First-principles data

formula  symmetry  system  theory  volume [Å³/atom]  experiment
ZrF4  I4/mmm  -  r2SCAN+rVV10  13.2  ZrF4 (P42/m): volume = 12.04 Å³/atom (293 K, diffraction)
CaZnPb  P63mc  -  DFT-r2SCAN  24.8  -
Ac2InTe  R-3m  -  r2SCAN+rVV10  38.6  -
Hg2SnS2Br2  P21/c  -  r2SCAN+rVV10  27.8  -
Zn26SnO27  F-43m  -  DFT-HSE06  12.2  -
Sc4NiAl  F-43m  -  DFT-r2SCAN  20.2  -
La8Ti8Sb7AsO48  P312  -  DFT-HSE06  13.4  -
CrTi3V8O28  R-3  -  DFT-r2SCAN  15.5  -
Ag3SbS4  Pmn21  -  HSEsol  23.5  -
Pt3Bi4Te2  P3  -  r2SCAN+rVV10  25.1  -
Hf5Zr20(CN)C24  I4  no spin  DFT-r2SCAN  12.9  -
CuZn2AlSe4  I-42m  -  r2SCAN+rVV10  21.9  -
Sc2Co  I4/mcm  -  r2SCAN+rVV10  18.5  volume = 19.04 Å³/atom (diffraction)
Y2Sc3Rh2  C2/m  -  DFT-PBEsol  22.0  -
BiSb3S6  P21/m  -  r2SCAN+rVV10  24.8  -
silver plumbite (Ag2PbO2)  C2/c  -  DFT-HSE06  18.4  volume = 17.34 Å³/atom (diffraction)
ThPdIn  P-62m  -  DFT-r2SCAN  23.3  -
fluorite-type CoSi2  Fm-3m  -  DFT-PBEsol  12.5  volume = 12.87 Å³/atom (diffraction)
Mg3Cu2Si2  Pbcm  -  DFT-r2SCAN  16.3  -
Y3C  P-3m1  -  r2SCAN+D4  25.7  -
YPtAs  P63/mmc  -  r2SCAN+rVV10  19.9  -
BaRuGa3  Pm-3m  -  DFT-r2SCAN  22.6  -
Mg7TeBr12  R-3  -  r2SCAN+rVV10  26.9  -
CuNbO3  C2/m  -  DFT-r2SCAN  13.8  volume = 13.54 Å³/atom (diffraction)
Hf2MnIr  Fm-3m  -  DFT-r2SCAN  16.5  -
AuSn11O24  P2/m  -  DFT-r2SCAN  12.1  -
Hg12Cd11NiO24  C2/m  -  DFT-r2SCAN  15.9  -
AgGa5S8  F-43m  -  DFT-r2SCAN  19.3  -
HfRhCu2  I4/mmm  -  DFT-r2SCAN  14.2  -
Na3SnTaSi3O12  Cc  -  r2SCAN+rVV10  12.8  -
cubic scandia  Ia-3  without spin polarization  r2SCAN+rVV10  11.8  Sc2O3 (Ia-3): volume = 11.92 Å³/atom (diffraction)
Ti3Re2Ni  P4/mmm  -  DFT-r2SCAN  14.5  -